1. alpha-MoB<sub>2</sub>: r2SCAN atomic volume 9 A^3/atom; vs expt.: volume 8.36 Å³/atom (diffraction)
2. L1₁-ordered PtCu, under 1.5 GPa: r2SCAN atomic volume 14 A^3/atom